## wurtzite CdSe [P63mc]
PBE+D3(BJ) results
G_H: 13.26 GPa
VRH Young's modulus: 36.58 GPa
elastic stiffness c11: 68.49 GPa
elastic stiffness c12: 43.93 GPa
elastic stiffness c13: 36.96 GPa
elastic stiffness c33: 79.92 GPa
lab value: shear modulus 15.29 GPa (polycrystal, 295 K, from pulse-echo speeds of sound), Young's modulus 41 GPa (polycrystal, 298 K), C11 74 GPa (hexagonal, class 6mm), C12 45.2 GPa (hexagonal, single crystal, constant electric field), C13 38.9 GPa, C33 83.6 GPa (single crystal, 298 K)

## monoclinic MgYGaSnN4 [Pm], on the lattice of MgInGaSnN4
DFT-PBEsol results
G_H: 40.82 GPa
VRH Young's modulus: 112.5 GPa

## In3GaTe2Se2 [P3m1]
SevenNet-l3i5+D3(BJ) (machine-learned potential) results
G_H: 8.18 GPa
VRH Young's modulus: 21.96 GPa
elastic stiffness c11: 45.19 GPa
elastic stiffness c12: 23.08 GPa
elastic stiffness c13: 14.36 GPa
elastic stiffness c33: 26.66 GPa

## cubic AlSbO3 [Pm-3m]
revPBE results
G_H: 107.4 GPa
VRH Young's modulus: 268.5 GPa
elastic stiffness c11: 298.6 GPa
elastic stiffness c12: 119.7 GPa
elastic stiffness c44: 121.3 GPa

## CdZnSn2O6 [R3]
SevenNet-l3i5 (machine-learned potential) results
G_H: 37.04 GPa
VRH Young's modulus: 101.5 GPa
elastic stiffness c11: 244.2 GPa
elastic stiffness c12: 126.4 GPa
elastic stiffness c13: 77.05 GPa
elastic stiffness c33: 163.1 GPa

## Zr2CrN [P63/mmc]
MACE-MPA-0 (machine-learned potential) results
G_H: 45.53 GPa
VRH Young's modulus: 113.0 GPa
elastic stiffness c11: 187.9 GPa
elastic stiffness c12: 68.53 GPa
elastic stiffness c13: 19.98 GPa
elastic stiffness c33: 105.4 GPa

## tetragonal W5Co3Pt2 [P4/mmm]
MACE-MPA-0 (machine-learned potential) results
G_H: 133.8 GPa
VRH Young's modulus: 351.3 GPa
elastic stiffness c11: 516.6 GPa
elastic stiffness c12: 193.1 GPa
elastic stiffness c13: 210.1 GPa
elastic stiffness c33: 552.4 GPa

## tetragonal GaAlWO6 [P-42_1m]
SevenNet-0+D3(BJ) (machine-learned potential) results
G_H: 95.33 GPa
VRH Young's modulus: 247.7 GPa
elastic stiffness c11: 274.5 GPa
elastic stiffness c12: 173.7 GPa
elastic stiffness c13: 145.4 GPa
elastic stiffness c33: 381.3 GPa

## orthorhombic Mn2NiZnAl4 [Pmmm]
SevenNet-0 (machine-learned potential) results
G_H: 42.25 GPa
VRH Young's modulus: 114.2 GPa
Poisson's ratio (Voigt–Reuss–Hill average): 0.352
speed of sound (longitudinal, polycrystalline): 5.917 km s⁻¹
v_t (polycrystal): 2.830 km s⁻¹
elastic-constant Debye temperature T_D: 398.4 K

## α-Co [P6_3/mmc]
CHGNet 0.3.0 (machine-learned potential) results
G_H: 33.67 GPa
VRH Young's modulus: 90.91 GPa
elastic stiffness c11: 181.2 GPa
elastic stiffness c12: 92.39 GPa
elastic stiffness c13: 48.81 GPa
elastic stiffness c33: 173.1 GPa
lab value: shear modulus 76.3 GPa, Young's modulus 211 GPa (modulus in tension), C11 307 GPa (hcp, 298 K), C12 165 GPa (single crystal, 298 K), C13 103 GPa (hcp), C33 358 GPa (hexagonal, 298 K)

## FeCo4Ni3 [P3m1]
PET-OMat-S (machine-learned potential) results
G_H: 84.07 GPa
VRH Young's modulus: 214.4 GPa
elastic stiffness c11: 301.0 GPa
elastic stiffness c12: 130.7 GPa
elastic stiffness c13: 72.51 GPa
elastic stiffness c33: 283.7 GPa

## calcite-type InBO3
PET-OMat-S (machine-learned potential) results
G_H: 69.94 GPa
VRH Young's modulus: 181.4 GPa
elastic stiffness c11: 298.7 GPa
elastic stiffness c12: 121.9 GPa
elastic stiffness c13: 95.48 GPa
elastic stiffness c33: 175.7 GPa

## tetragonal Ge3C [P-4m2]
GFN1-xTB (tight binding) results
G_H: 46.76 GPa
VRH Young's modulus: 120.6 GPa
elastic stiffness c11: 163.7 GPa
elastic stiffness c12: 56.89 GPa
elastic stiffness c13: 66.78 GPa
elastic stiffness c33: 152.1 GPa

## zinc-blende ZnSe [F-43m]
PET-MAD-S 1.6 (machine-learned potential) results
G_H: 30.21 GPa
VRH Young's modulus: 77.72 GPa
elastic stiffness c11: 86.51 GPa
elastic stiffness c12: 47.73 GPa
elastic stiffness c44: 40.66 GPa
lab value: shear modulus 29 GPa (polycrystal, 298 K), Young's modulus 67 GPa (zincblende), C11 85.9 GPa (295 K, ultrasonic pulse echo), C12 48.8 GPa (cubic ZnS structure), C44 40.6 GPa (zinc blende)

## orthorhombic NiAuSn8 [C222]
SevenNet-l3i5 (machine-learned potential) results
G_H: 8.30 GPa
VRH Young's modulus: 23.49 GPa
Poisson's ratio (Voigt–Reuss–Hill average): 0.415
speed of sound (longitudinal, polycrystalline): 2.656 km s⁻¹
v_t (polycrystal): 1.014 km s⁻¹
elastic-constant Debye temperature T_D: 117.5 K

## Ga2AsBi [P-4m2], on the lattice of Ga2AsSb
DFT-PBEsol results
remark: doubtful
G_H: 24.21 GPa
VRH Young's modulus: 64.72 GPa
elastic stiffness c11: 99.01 GPa
elastic stiffness c12: 46.86 GPa
elastic stiffness c13: 52.21 GPa
elastic stiffness c33: 93.61 GPa

## Ti3Hf2C2N3 [R3m]
PET-OMat-S (machine-learned potential) results
G_H: 167.2 GPa
VRH Young's modulus: 410.6 GPa
elastic stiffness c11: 476.1 GPa
elastic stiffness c12: 141.0 GPa
elastic stiffness c13: 142.7 GPa
elastic stiffness c33: 456.9 GPa

## SrTi2SnO6 [P4/mmm]
DFT-PBEsol results
G_H: 104.3 GPa
VRH Young's modulus: 264.1 GPa
elastic stiffness c11: 334.0 GPa
elastic stiffness c12: 115.5 GPa
elastic stiffness c13: 116.2 GPa

## tetragonal Sr3Nb2SnO9 [P4/mmm]
SevenNet-l3i5 (machine-learned potential) results
G_H: 72.03 GPa
VRH Young's modulus: 187.2 GPa
elastic stiffness c11: 314.7 GPa
elastic stiffness c12: 79.04 GPa
elastic stiffness c13: 84.56 GPa
elastic stiffness c33: 277.0 GPa

## Cd3Hg3SSe5 [P3m1]
MACE-MPA-0+D3(BJ) (machine-learned potential) results
G_H: 10.57 GPa
VRH Young's modulus: 29.43 GPa
elastic stiffness c11: 58.85 GPa
elastic stiffness c12: 41.21 GPa
elastic stiffness c13: 33.65 GPa
elastic stiffness c33: 76.54 GPa

## trigonal YGa2N3 [P-3m1]
r²SCAN+rVV10 results
G_H: 91.33 GPa
VRH Young's modulus: 238.4 GPa
elastic stiffness c11: 365.4 GPa
elastic stiffness c12: 143.6 GPa
elastic stiffness c13: 98.00 GPa

## TmNiP [F-43m]
PET-OMat-S (machine-learned potential) results
G_H: 57.93 GPa
VRH Young's modulus: 150.2 GPa
elastic stiffness c11: 223.7 GPa
elastic stiffness c12: 72.61 GPa
elastic stiffness c44: 48.45 GPa
Poisson's ratio (Voigt–Reuss–Hill average): 0.296

## GeS [R3m]
DFT-PBEsol results
G_H: 40.76 GPa
VRH Young's modulus: 97.98 GPa
elastic stiffness c11: 131.2 GPa
elastic stiffness c12: 28.37 GPa
elastic stiffness c13: 34.21 GPa
elastic stiffness c33: 63.20 GPa

## rock salt PbTe
MACE-MPA-0 (machine-learned potential) results
G_H: 20.38 GPa
VRH Young's modulus: 51.97 GPa
elastic stiffness c11: 91.37 GPa
elastic stiffness c12: 12.09 GPa
elastic stiffness c44: 12.61 GPa
Poisson's ratio (Voigt–Reuss–Hill average): 0.275
lab value: shear modulus 22 GPa (cubic, 293 K, polycrystal average from single-crystal data), Young's modulus 58 GPa, C11 125.8 GPa (10 K, measured by Houston et al.), C12 7.65 GPa (303.2 K, measured by Houston et al.), C44 13.43 GPa (single crystal, 303.2 K), Poisson's ratio 0.27 (cubic, 293 K, polycrystal average from single-crystal data)

## tetragonal Sc2InAlN4 [P4/mmm]
r²SCAN+SOC results
G_H: 143.3 GPa
VRH Young's modulus: 347.8 GPa
elastic stiffness c11: 427.2 GPa
elastic stiffness c12: 66.83 GPa
elastic stiffness c13: 124.7 GPa

## tetragonal BaMnO2S [P4/mmm]
CHGNet 0.3.0 (machine-learned potential) results
G_H: 38.56 GPa
VRH Young's modulus: 101.1 GPa
elastic stiffness c11: 176.1 GPa
elastic stiffness c12: 114.3 GPa
elastic stiffness c13: 36.72 GPa
elastic stiffness c33: 121.4 GPa

## orthorhombic PdAuCu2Sn2 [Cmcm]
PET-OMAD-S (machine-learned potential) results
G_H: 26.01 GPa
VRH Young's modulus: 72.50 GPa
highest Γ-point phonon frequency of the simulation cell: 215.8 cm^-1
relative energy vs. I4mm ordering: 2.509 meV atom⁻¹

## trigonal TaNb3N4 [P3m1]
MACE-MPA-0 (machine-learned potential) results
G_H: 41.89 GPa
VRH Young's modulus: 118.2 GPa
elastic stiffness c11: 272.3 GPa
elastic stiffness c12: 198.8 GPa
elastic stiffness c13: 186.0 GPa
elastic stiffness c33: 313.0 GPa

## rhombohedral CrFeO3 [R32]
rigid-ion Morse (force field) results
G_H: 114.0 GPa
VRH Young's modulus: 294.0 GPa
Poisson's ratio (Voigt–Reuss–Hill average): 0.290
speed of sound (longitudinal, polycrystalline): 8.484 km s⁻¹
v_t (polycrystal): 4.614 km s⁻¹
elastic-constant Debye temperature T_D: 719.4 K

## tetragonal HfZn3 [I4/mmm]
MACE-MPA-0 (machine-learned potential) results
G_H: 49.40 GPa
VRH Young's modulus: 127.7 GPa
elastic stiffness c11: 164.9 GPa
elastic stiffness c12: 86.79 GPa
elastic stiffness c13: 81.51 GPa
elastic stiffness c33: 114.7 GPa

## orthorhombic Mg3ZnO4 [Cmmm]
DFT-PBEsol results
G_H: 105.5 GPa
VRH Young's modulus: 260.7 GPa
relative total energy (R-3m phase taken as zero): -2.94 meV atom⁻¹

## orthorhombic HfZr3O8 [C222]
DFT-PBE results
G_H: 41.70 GPa
VRH Young's modulus: 115.8 GPa
Poisson's ratio (Voigt–Reuss–Hill average): 0.389
speed of sound (longitudinal, polycrystalline): 6.443 km s⁻¹
v_t (polycrystal): 2.745 km s⁻¹